First-principles data

tetragonal manganese distannide (MnSn2) (I4/mcm, no. 140) by rev-vdW-DF2 => V/N 19.7 Å³/atom [observed: volume = 20.13 Å³/atom (diffraction)]
cubic GaMo4S8 (F-43m, no. 216) by r2SCAN+D3 => V/N 17.7 Å³/atom [observed: volume = 17.77 Å³/atom (diffraction)]
dolerophanite (copper oxysulfate) by BEEF-vdW => Cu spin moment 0.53 μ_B [observed: ordered moment = 0.86 μB (monoclinic dolerophanite, for Cu, 1.5 K, neutron powder diffraction)]
orthorhombic Pd2Ga (Pnma, no. 62) by r2SCAN => V/N 14.6 Å³/atom [observed: volume = 14.54 Å³/atom (diffraction)]